Calculated properties

* MnAl in P4/mmm, -1.5% uniaxial strain along [001]: LDA density of states within about 0.2 eV of the Fermi level 0.693 states/eV per atom, mean Fermi velocity 3.966 10⁵ m/s, spin polarisation near the Fermi level -37.57 %, largest spin moment on one atom 1.975 μB, energy relative to the unstrained cell 0.516 meV/atom, uniaxial stress, positive in tension -0.710 GPa [expt.: unstrained MnAl (τ, P4/mmm): ordered moment 1.94 μB (for Mn)]
* MnP-type PdSi in Pnma, +1.5% uniaxial strain along [010]: PBEsol volume 14.6 Å³ per atom [expt.: unstrained PdSi (Pnma): volume 14.65 Å³/atom (diffraction)]
* ordered Sn0.625Si0.375 in P-4m2: r²SCAN lattice constant a 4.322 Å, lattice constant c 12.38 Å, density 4.869 g/cm³, mean distance to the nearest neighbour 2.625 Å, shortest distance from Sn to its first shell of neighbours 2.619 Å, longest distance from Sn to its first shell of neighbours 2.782 Å
* 3R-MoSe2 in R3m, -2% uniaxial strain along [0001]: PET-OMat-S+D3(BJ) (machine-learned potential) energy relative to the unstrained cell 1.423 meV/atom, uniaxial stress, positive in tension -1.224 GPa
* AsCaNSr in Cmcm: PBEsol theoretical band gap 0.00 eV
* Mn4Co8Sn3Si in R-3m: PBEsol+DMFT largest lasting moment of a d shell in the paramagnet 3.489 μB, largest instantaneous moment of a d shell 3.649 μB
* ThCr2Si2-type BaPd2As2 in I4/mmm, at 4.5 GPa: PBEsol lattice constant a 4.383 Å, lattice constant c 10.20 Å, density 8.473 g/cm³, mean distance to the nearest neighbour 2.693 Å, shortest distance from Ba to its first shell of neighbours 3.358 Å, longest distance from Ba to its first shell of neighbours 3.808 Å [expt.: BaPd2As2 (high-temperature form, ThCr2Si2 type, I4/mmm) at ambient pressure: a = 4.486, c = 10.315 Å]
* CoNbSi in F-43m: r2SCAN+rVV10 volume 14.5 Å³ per atom
* oxalonitrile in Pbca, -2% biaxial strain in the (001) plane: rev-vdW-DF2 energy relative to the unstrained cell 0.984 meV/atom, mean in-plane stress, positive in tension -0.258 GPa
* Ag2Al3Co in P4/mmm: MACE-MPA-0 (machine-learned potential) energy of formation -0.22 eV per atom
* MoNbS4 in Pmma: HSE06+D3(BJ) theoretical band gap 0.00 eV
* CaCdHP in P63mc, -1% biaxial strain in the (0001) plane: PBEsol volume 18.2 Å³ per atom
* scandium oxide fluoride in Pmmn: rev-vdW-DF2 theoretical band gap 4.50 eV
* Pd2S3 in R-3: r²SCAN energy of formation -0.27 eV per atom
* moganite (silicon(IV) oxide), +0.8% biaxial strain in the (010) plane: PBEsol theoretical band gap 5.63 eV [expt.: unstrained SiO2 (phase not stated): band gap 9.0 eV (300 K)]
* La2NiO4 in I4/mmm, +3% uniaxial strain along [001]: r²SCAN (remark: not the ground state; doubtful: two programs disagree under PBEsol) energy relative to the unstrained cell 7.670 meV/atom
* Fe2CoGe in F-43m: PBEsol energy of formation -0.19 eV per atom
* Hf2S5TeW in P3m1: r²SCAN (remark: doubtful: it includes the strain energy of another functional's geometry) energy of formation -1.18 eV per atom
* ordered Cs2AgP0.5As0.5 in Amm2, -0.8% biaxial strain in the (100) plane: r²SCAN theoretical smallest direct gap 1.266 eV
* CoGeIrMn in F-43m: PBEsol net moment 1.25 μB per atom
* β-stannous sulfide in Cmcm: rVV10 theoretical band gap 0.51 eV [expt.: SnS (phase not stated): band gap 1.1 eV (indirect, bulk)]
* BrCl5Cs2Ge in I4mm: r²SCAN theoretical smallest direct gap 2.204 eV
* MnCo4Ga3 in Pmmm: PBEsol+DMFT largest lasting moment of a d shell in the paramagnet 3.445 μB, largest instantaneous moment of a d shell 3.624 μB
* Ba2O4Tc in I4/mmm, on the lattice of Sr2TcO4: PBEsol density of states within about 0.2 eV of the Fermi level 0.317 states/eV per atom
* ordered Sc0.2In0.6Al0.2N in Imm2, +1% biaxial strain in the (001) plane: HSE06 longest distance from N to its first shell of neighbours 2.159 Å, strain normal to the (001) plane -1.464 %
* Ge5Mg2O8Zn in P4mm, at 0.5 GPa: B3LYP onset of strong absorption (10 per μm) 4.279 eV, reflectance at 589 nm 15.14 %, refractive index at 589 nm 2.274, extinction coefficient at 589 nm 0.000, refractive index at 193 nm 2.538, extinction coefficient at 193 nm 1.345
* Ta5Mn4Co in P4/mmm: PBEsol density of states within about 0.2 eV of the Fermi level 0.411 states/eV per atom, spin polarisation near the Fermi level 16.54 %, shear modulus (Hill average) 101.7 GPa, Young's modulus (Hill average) 268.7 GPa, elastic constant C11 449.3 GPa, elastic constant C12 147.0 GPa
* Ta11Mo in Immm: SOGGA11 volume 18.3 Å³ per atom
* Pb2Sn2MgS5 in R3m: LDA theoretical band gap 0.00 eV
* B5Bi2PSb2 in Imm2: MS2 energy of formation 0.49 eV per atom
* ordered Hf0.5Zr0.5SnS4 in C2/m, -1.2% biaxial strain in the (001) plane: r²SCAN longest distance from Sn to its first shell of neighbours 2.613 Å, strain normal to the (001) plane 0.518 %
* BaBiO3 in Pm-3m, at 2 GPa: LDA Poisson's ratio (Hill average) 0.285, longitudinal speed of sound in a polycrystal 5.274 km/s, transverse speed of sound in a polycrystal 2.894 km/s, elastic Debye temperature 379.1 K